First-principles data

hexagonal Ba6 Li1 N2 Na1 (space group No. 187) by PW91 (remark: doubtful: it includes the strain energy of another functional's geometry) -> ΔE_f -0.27 eV atom⁻¹
hexagonal Re1 S1 Se1 (space group No. 186) by rSCAN (remark: doubtful: it includes the strain energy of another functional's geometry) -> ΔE_f -0.23 eV atom⁻¹
ordered Mg₀.₅Zn₀.₅Cl₂, nanosheet by MS2 -> CBM depth below vacuum 2.60 eV
tetragonal Pt1 Si1 Zr1 (space group No. 129) by SevenNet-0 (machine-learned potential) -> relative energy vs. F4̄3m ordering 269.3 meV atom⁻¹
rhombohedral F4 Li1 Sc1 (space group No. 166), lattice parameters set to LiGaF₄ values by DFT (LDA) (remark: doubtful) -> electron effective mass m* 6.78 m₀
tetragonal Au1 Bi1 O2 (space group No. 99), lattice parameters set to AgBiO₂ values by optB88-vdW (remark: doubtful) -> density of electronic states g(E) within roughly 0.2 eV on either side of the Fermi level 0.166 states/eV per atom
hexagonal Al1 C6 (space group No. 191) by DFT (PBE) -> density of electronic states g(E) within roughly 0.2 eV on either side of the Fermi level 0.251 states/eV per atom
C5Si (space group P3m1), +1.5% biaxial strain in the (0001) plane, other dimensions held by PET-OMat-S (machine-learned potential) -> energy relative to the unstrained structure 7.234 meV atom⁻¹, mean in-plane stress (negative in compression) 10.29 GPa
NbWAsP3 (space group Cm) by DFT (PBEsol) -> volume 15.5 Å³ per atom
tetragonal As1 Ba1 Bi1 Mn1 (space group No. 139) by PBE+U -> maximum spin magnetic moment on a single atom 4.364 μ_B
cubic B3 Ga1 P4 (space group No. 215) by PET-OMat-S (machine-learned potential) -> calculated Vickers hardness (empirical relation) 14.71 GPa, longitudinal wave velocity of the polycrystalline aggregate 8.724 km/s, transverse elastic wave velocity in the polycrystal 5.362 km/s, θ_D from the mean sound velocity 733.6 K
tetragonal Ba1 Mo1 Se4 (space group No. 88) by DFT (PBEsol) -> volume 30.7 Å³ per atom
orthorhombic Hf1 O6 Sr2 Zr1 (space group No. 38) by DFT (PBE) (remark: doubtful) -> hole effective mass (harmonic mean over directions) 1.295 m₀
cubic Cl6 K2 Sn1 (space group No. 225) by PW91 -> electron effective mass m* 0.53 m₀
hexagonal La2O3 (space group P-3m1), -1.5% biaxial strain in the (0001) plane by PBE+D3(BJ) -> volume 16.2 Å³ per atom; vs observed: unstrained La2O3 (Ia-3): volume 18.62 Å³/atom (diffraction)
rhombohedral ordered In₀.₅Sc₀.₅N (space group No. 160) by rev-vdW-DF2 -> electron effective mass m* 0.18 m₀
ScPb2NbO6 (space group Pmm2), -1.6% uniaxial strain along [010] by DFT (PBEsol) -> volume 13.6 Å³ per atom
monoclinic Co1 Ni1 Pt2 Si4 (space group No. 6), (001) in-plane biaxial strain of +1.5% by DFT (LDA) -> density of electronic states g(E) within roughly 0.2 eV on either side of the Fermi level 0.309 states/eV per atom
hexagonal Ge1 N2 Zn1 (space group No. 187), lattice parameters set to ZnSiN₂ values by r2SCAN+D3(BJ) -> mean nearest-neighbor separation 1.802 Å, mean Ge-site bond distance (CN = 3) 1.802 Å
tetragonal ordered Sc₀.₆In₀.₄N (space group No. 139) by PET-OMAD-S (machine-learned potential) -> ΔE_f -1.17 eV atom⁻¹
RhGe (space group Pnma), +0.8% uniaxial strain along [100] by DFT (PBEsol) -> volume 14.8 Å³ per atom; vs observed: unstrained RhGe (Pnma): volume 15.01 Å³/atom (diffraction)
zinc-blende TiC (space group No. 216) by DFT (PBEsol) (remark: doubtful: it includes the strain energy of another functional's geometry) -> E − E_rocksalt 779.6 meV atom⁻¹
AuB3Sb3 (space group Pm) by DFT (PBE) -> ΔE_f 0.58 eV atom⁻¹
Bi1 Br6 V1, nanosheet, uniaxial strain of +1% parallel to the shortest primitive vector by DFT (PBEsol) -> maximum spin magnetic moment on a single atom 1.874 μ_B